Computed values

CrAlH6 [R-3] | HSE12s | hole eff. mass (directional harmonic avg.): 0.588 m_0 | Voigt–Reuss–Hill shear modulus: 37.59 GPa | VRH Young's modulus: 77.05 GPa | elastic stiffness c11: 64.92 GPa | elastic stiffness c12: -17.81 GPa | elastic stiffness c13: 20.11 GPa
Y2SSe2 [C2/m] | PET-MAD-S 1.6 (machine-learned potential) | volume: 27.7 A^3/atom
TaMo2W3 [P4/mmm] | DFT (PBEsol) | formation enthalpy: -0.06 eV atom⁻¹
ordered Mo0.5W0.5Rh2Cu [No. 65] | r2SCAN+SOC | volume: 13.6 A^3/atom
Mo2Cu3Ag3 [Amm2] | BLYP | D(E) averaged from about 0.2 eV below to about 0.2 eV above E_F: 0.887 states/eV per atom
Ni2AuIn [No. 123], lattice fixed to that of Pd2AuIn | r2SCAN meta-GGA (remark: without LO-TO splitting) | highest-frequency Γ mode without LO–TO splitting: 142 cm^-1
GaSb [No. 136] | HSE06 hybrid DFT | calculated minimum direct band gap: 0.738 eV; vs measured: GaSb (F-43m): band gap = 0.67 eV
Nb3Pd2 [No. 139], (001) plane strained biaxially by -3% | PET-OMat-S (machine-learned potential) | volume: 16.3 A^3/atom
CsCl-type CoGa, (111) plane strained biaxially by +1% | r2SCAN meta-GGA | lowest optical phonon frequency at Γ (imaginary shown as negative): 230.8 cm^-1
Co2NiSn4 [No. 166] | DFT (PBEsol) | volume: 17.7 A^3/atom
Pb2Ag2SeTeF2 [P4mm] | HSE06 hybrid DFT | calculated VBM–CBM gap: 1.69 eV
MgTe [No. 36] | DFT-LDA | volume: 32.5 A^3/atom; vs measured: MgTe (P63mc): volume = 32.42 Å³/atom (diffraction)
Co3AgC [Pm-3m] | HSE06 hybrid DFT | magnetic moment: 1.19 μB/atom
ReO3-type CaHfF6 | HSE06 hybrid DFT | calculated minimum direct band gap: 9.497 eV
CsCdAs [No. 129] | DFT (PBEsol) | bulk elastic modulus: 21 GPa
Al2PAs [R-3m] | r2SCAN meta-GGA | lowest optical phonon frequency at Γ (imaginary shown as negative): 84.51 cm^-1